With PBE, we obtain for HfTiNbN3 (Imm2, no. 44) a mean atomic volume of 10.7 Å³/atom.
Calculations on Sr3MnRuO6 (R-3c, no. 167) with PBE+U yield a mean atomic volume of 14.1 Å³/atom.
With LDA, we obtain for Si2CGe (P-4m2, no. 115) (+1% biaxial strain in the (001) plane) a mean atomic volume of 14.7 Å³/atom.
Calculations on RbHgSe (Cmcm) with WC yield a mean atomic volume of 30.3 Å³/atom.
With PET-OMat-S (machine-learned potential), we obtain for GeTiO3 (P4mm, no. 99) a mean atomic volume of 13.4 Å³/atom.
Experiment gives unstrained Al2Cu (I4/mcm) a volume of 14.96 Å³/atom (diffraction). With PBEsol, we obtain for Al2Cu (P-3m1, no. 164) (+1% biaxial strain in the (0001) plane) a mean atomic volume of 14.6 Å³/atom.
With PBE, we obtain for BiIn2GaO6 (R3) a mean atomic volume of 13.3 Å³/atom.
With r2SCAN, we obtain for WTi3Si2Ge2 (Pm, no. 6) a mean atomic volume of 15.4 Å³/atom.
Calculations on Mn2CoCuSb2 (P-4m2, no. 115) (+3% biaxial strain in the (100) plane) with MACE-MPA-0 (machine-learned potential) yield a mean atomic volume of 18.4 Å³/atom.
With r2SCAN, we obtain for In4B4As3Sb5 (Pmm2, no. 25) (-1.5% uniaxial strain along [100]) a mean atomic volume of 23.7 Å³/atom.
Measurements on unstrained NbN (P63/mmc) find a volume of 10.55 Å³/atom (diffraction). With optB88-vdW, we obtain for δ′-niobium nitride (P63/mmc, no. 194) (+2% uniaxial strain along [0001]) a mean atomic volume of 10.9 Å³/atom.
As measured, ZnSe (P63mc) has a volume of 22.39 Å³/atom (diffraction). Calculations on wurtzite ZnSe (P63mc) with PBEsol yield a mean atomic volume of 22.3 Å³/atom.
Calculations on Ba2PbZrO6 (P4/mmm) with PBEsol yield a mean atomic volume of 15.1 Å³/atom.
Calculations on SnSb7 (R3m) with LDA yield a mean atomic volume of 29.2 Å³/atom.
Calculations on In3Ga4As7 (R3m, no. 160) with PET-OMAD-S (machine-learned potential) yield a mean atomic volume of 25.1 Å³/atom.
Calculations on MnFeGe (P63/mmc, no. 194) with CHGNet 0.3.0 (machine-learned potential) yield a mean atomic volume of 12.4 Å³/atom.